Computed values

DFT-PBE gives CdPb3TeSe3 (Cm) a lowest q = 0 optical phonon frequency ν_opt (minus sign if imaginary) of 19.80 cm-1.

optB88-vdW gives Pt2NBr (P-4m2) a mean atomic volume of 17.2 Å3/atom.

DFT-PBE gives SnCoPF (P4/mmm) a magnetic moment per atom of 0.51 μB per atom.

SevenNet-l3i5 (machine-learned potential) predicts that V3Mn3Sn2 (Amm2) (under biaxial strain of +1.6% in the (001) plane, other dimensions fixed) has a strain energy of 6.452 meV atom⁻¹ and an average in-plane stress (σ_xx + σ_yy)/2 (tensile > 0) of 4.165 GPa.

PET-MAD-S 1.6+D3(BJ) (machine-learned potential) gives K4Ag2AsBi (Amm2) ((001) in-plane biaxial strain of +3%) a mean atomic volume of 32.8 Å3/atom.

DFT-PBEsol gives HfTa2W2Cr (C2/m) (constrained to the TiTa2W2Cr lattice) a density of states within about 0.2 eV of the Fermi energy of 0.454 states/eV per atom.

TPSS predicts that Si2P2O (Cmc21) ((001) in-plane biaxial strain of -2%) has a harmonic average of the effective mass of holes over crystal directions of 0.722 mₑ.

rev-vdW-DF2 predicts that TaMoS2Se2 (P-6m2) has an a of 3.311 angstrom, a unit-cell parameter c of 12.56 angstrom, a ρ_calc of 6.950 g cm⁻³ and an average nearest-neighbor distance of 2.507 angstrom.

RPBE predicts that RuRhCo2 (Cmmm) (+1.6% biaxial strain in the (001) plane, other dimensions held) has a magnetic moment per atom of 0.59 μB per atom.

MACE-MPA-0 (machine-learned potential) gives NbMo (Cmmm) ((001) in-plane biaxial strain of -1%) a lowest q = 0 optical phonon frequency ν_opt (minus sign if imaginary) of 172.6 cm-1.

DFT-PBEsol predicts that WMoCo6 (P-6m2) (under biaxial strain of +1% in the (0001) plane, other dimensions fixed) has a magnetic moment per atom of 0.20 μB per atom.

rev-vdW-DF2 predicts that ZrH4 (C2/c) has a relative energy vs. the Cmcm polymorph of 805.1 meV atom⁻¹.

DFT-PBE predicts that PdPtGeSi (Pm) has a shortest bond length from Si to its first coordination sphere of 2.423 angstrom and a longest Si bond length in the first coordination shell of 2.976 angstrom.

DFT-PBEsol gives MnFeCo6 (P4/mmm) a magnetic moment per atom of 1.62 μB per atom.

RPBE predicts that Fe2Co3Pt3 (R-3m) (remark: doubtful: it includes the strain energy of another functional's geometry) has a ΔE_f of 0.00 eV/atom.

PBEsol+D3(BJ) gives In3GaTeSe3 (P3m1) (remark: doubtful: the gap is so narrow that the bands may be inverted) a harmonic average of the effective mass of holes over crystal directions of 0.086 mₑ.

HSE06+D3(BJ) predicts that Hf3TiSe8 (Pmm2) has a theoretical energy band gap of 1.07 eV.

rigid-ion Morse (force field) predicts that rock-salt zinc monoxide (Fm-3m) (remark: without LO-TO splitting) has a highest Γ-point phonon frequency of 332 cm-1. Measurements on ZnO (P63mc) find a highest zone-centre phonon of 551.7 cm⁻¹ (single crystal, 10 K, inelastic neutron scattering).

DFT-PBE predicts that Mn5FeSn2 (Amm2) (-2.4% biaxial strain in the (010) plane) has a longest Fe bond length in the first coordination shell of 2.940 angstrom and a lattice strain perpendicular to the (010) planes of 2.195 %.

DFT (LDA) gives InBP2 (P3m1) a ΔE_f of 0.13 eV/atom.

rev-vdW-DF2 gives CdSn2ZnO4 (P4mm) (constrained to the CuSn2ZnO4 lattice) a theoretical minimum vertical band gap of 1.074 eV.

revPBE predicts that TiW (Cmmm) (remark: doubtful: it includes the strain energy of another functional's geometry) has a relative energy vs. the P4/mmm polymorph of -151.1 meV atom⁻¹.

DFT (LDA) gives Ga3PAs2 (Cc) ((010) in-plane biaxial strain of +0.75%) a harmonic average of the effective mass of holes over crystal directions of 0.117 mₑ, a strain energy of 1.246 meV atom⁻¹ and an average in-plane stress (σ_xx + σ_yy)/2 (tensile > 0) of 1.263 GPa.

EAM (force field) predicts that FeCoPtNi (Pmmm) has a mean atomic volume of 11.7 Å3/atom.

DFT-PBE predicts that cadmium metatitanate (Pm-3m) (constrained to the CdZrO3 lattice) has a density of states within about 0.2 eV of the Fermi energy of 0.056 states/eV per atom.

PET-OMat-S (machine-learned potential) predicts that VWO5 (Pmm2) (+3% biaxial strain in the (001) plane) has a mean atomic volume of 14.1 Å3/atom.

PBE0 predicts that 1T-hafnium(IV) selenide (P-3m1) (shear strain of +2.4% between the [11-20] and [0001] directions) has a theoretical minimum vertical band gap of 2.860 eV. As measured, unstrained HfSe2 (1T, P-3m1) has a smallest direct gap of 2.02 eV (reflectivity).

DFT-PBE gives AgBiO2 (Pmc21) a mean atomic volume of 16.8 Å3/atom.

HSE06@PBE gives Zn4HfSiO8 (I-4) a theoretical minimum vertical band gap of 4.374 eV.

DFT-r2SCAN predicts that HfZrV2Si4 (Pmm2) (at a pressure of 10 GPa) has a density of states within about 0.2 eV of the Fermi energy of 0.425 states/eV per atom.

WC gives Ti2NbN3 (Immm) a density of states within about 0.2 eV of the Fermi energy of 0.439 states/eV per atom.

LDA (VWN) gives MoReC2Se2 (P2/m) a density of states within about 0.2 eV of the Fermi energy of 0.382 states/eV per atom.